DFT results

Measurements on Ga0.6In0.4As (alloy, F-43m) find a band gap of 0.9 eV (polycrystal, direct, n-type, extrapolated to 0 K, optical absorption). Calculations on the indium gallium arsenide In2Ga3As5 [C2] with PBE+D3(BJ) (remark: doubtful: the gap is so narrow that the bands may be crossed or inverted) yield a calculated direct gap E_g,dir of 0.099 eV.
Calculations on Ti3Fe5 intermetallic [Im-3m] (biaxially strained by -3% in the (001) plane) with DFT (PBEsol) yield a ρ_calc of 7.533 g/cc, a mean NN distance of 2.475 angstrom, a minimum first-shell coordination distance d_min of Fe of 2.475 angstrom, a distance from Fe to its farthest first-shell neighbor of 2.475 angstrom and an ε_zz (z normal to the (001) plane) of 2.829 %.
Calculations on Br2 Ge3 I4 [P-3m1] (biaxially strained by -1% in the (0001) plane) with DFT-LDA yield a volume of 30.9 Å3/atom.
With DFT (PBE), we obtain for NbWS3Te [P3m1] (+3% biaxial strain in the (0001) plane, other dimensions held) a calculated band gap of 0.00 eV.
With AM05, we obtain for C1 Li2 Se3 [P63/mcm] a volume of 19.1 Å3/atom.
With DFT (PBE), we obtain for the strontium lead neodymium oxide SrPbNd4O8 [Amm2] a calculated band gap of 0.54 eV.
Calculations on RuAs [Pnma] (-1% uniaxial strain along [001]) with DFT (PBEsol) yield a volume of 14.9 Å3/atom.
Calculations on TaRu2Co intermetallic [P4/mmm] with DFT (PBEsol) yield a ΔH_f of -0.20 eV per atom.
Calculations on TaTi3Si8 [Pmm2] with DFT (PBE) yield a DOS near E_F (about ±0.4 eV) of 0.335 states/eV per atom.
With GFN1-xTB (tight binding), we obtain for Ga2PAs [P3m1] (-0.8% uniaxial strain along [0001]) a volume of 23.1 Å3/atom.
Calculations on Sn2GeSiO8 [Cmm2] (-4.5% uniaxial strain along [001]) with DFT (PBEsol) yield a volume of 10.2 Å3/atom.
Calculations on Mo6AlIn intermetallic [Pm-3] with SevenNet-l3i5 (machine-learned potential) yield a ΔH_f of -0.09 eV per atom.
Calculations on the lanthanum lutetium aluminum oxide La2LuAlO6 [Pm] with DFT (PBEsol) yield a mean Al-site bond distance (CN = 7) of 2.247 angstrom.
With rev-vdW-DF2, we obtain for the niobium molybdenum sulfide NbMo3S8 [P-6m2] a DOS near E_F (about ±0.4 eV) of 0.204 states/eV per atom.
Calculations on V4P2O [P-6m2] (at 10 GPa) with DFT (r2SCAN) yield a DOS near E_F (about ±0.2 eV) of 1.024 states/eV per atom.
Measurements on NaNbO3 (Pbcm) find a smallest direct gap of 4.45 eV (295 K, spectroscopic ellipsometry). Calculations on ilmenite-type NaNbO3 [R-3] with HSE06@PBE yield a calculated direct gap E_g,dir of 6.137 eV.
Experimentally, Ge1 Hf1 Te4 (Cmc21) has a = 3.979, b = 15.953, c = 10.973 Å (290 K, diffraction, on the paper's own axes). Experimentally, unstrained Ge1 Hf1 Te4 (orthorhombic, Cmc21) has a density of 7.35 g/cm³ (113 K, X-ray density). Calculations on Ge1 Hf1 Te4 [Cmc21] (biaxially strained by -0.75% in the (010) plane) with PBE+D3(BJ) yield a unit-cell parameter a of 3.931 angstrom, a unit cell dimension b of 15.71 angstrom, a lattice parameter c of 10.79 angstrom, a ρ_calc of 7.589 g/cc, a mean NN distance of 2.735 angstrom and a minimum first-shell coordination distance d_min of Hf of 2.793 angstrom.
With DFT (r2SCAN), we obtain for ScTaO4 [Cmc21] (remark: doubtful) an electron band mass of 2.11 m_e.
With DFT (PBEsol), we obtain for Ge1 P1 Sb1 Zn2 [P4mm] (under 6 GPa pressure) a calculated band gap of 0.00 eV.
With SevenNet-l3i5 (machine-learned potential), we obtain for TiMo intermetallic [Cmmm] (-0.5% strain applied along the [010] axis) an E(ε) − E(0) of 0.165 meV atom⁻¹ and a uniaxial stress (tension positive) of -0.659 GPa.
As measured, GaAlO3 (alloy, R-3c) has a band gap of 6.45 eV (film, XPS energy-loss onset). Calculations on the gallium aluminum oxide GaAlO3 [Cm] (biaxially strained by +1% in the (001) plane) with PBE+D3(BJ) yield a calculated direct gap E_g,dir of 2.907 eV.
As measured, AlN (F-43m) has a highest zone-centre phonon of 646 cm⁻¹ (film, infrared spectroscopic ellipsometry). With DFT (r2SCAN), we obtain for rock-salt aluminum nitride (under 3 GPa pressure) (remark: without LO-TO splitting) an ω_max(Γ) of 480 cm^-1.
Calculations on Ge5 Si3 [Pmm2] (biaxially strained by +0.75% in the (100) plane) with DFT (PBEsol) (remark: without LO-TO splitting) yield an ω_max(Γ) of 452 cm^-1.
Calculations on the hafnium zirconium sulfide HfZr3S8 [P-42m] (under 3 GPa pressure) with SevenNet-l3i5+D3(BJ) (machine-learned potential) yield a volume of 19.8 Å3/atom.